DFT results

compound	space group	theory	atomic volume [A^3/atom]	lab value
Cu3Ru3Nb2	P-3m1	PET-OMat-S (machine-learned potential)	14.4	-
Hf3ZrNi4Ga2Sb2	C2, #5	DFT-HSE06	17.6	-
tetragonal MoO2	-	DFT-r2SCAN	11.4	volume = 11.02 Å³/atom (diffraction)
MnGaAl2	I4/mmm, #139	DFT-PBEsol	13.8	-
AgBS2	I-42d, #122	MACE-MPA-0 (machine-learned potential)	16.2	-
Hf3Ni2Si4	C2/m, #12	DFT-PBEsol	14.7	-
TaNbRu	Fmm2, #42	DFT-PBEsol	16.2	-
K2S3	Cmc21, #36	DFT-r2SCAN	27.3	volume = 27.08 Å³/atom (diffraction)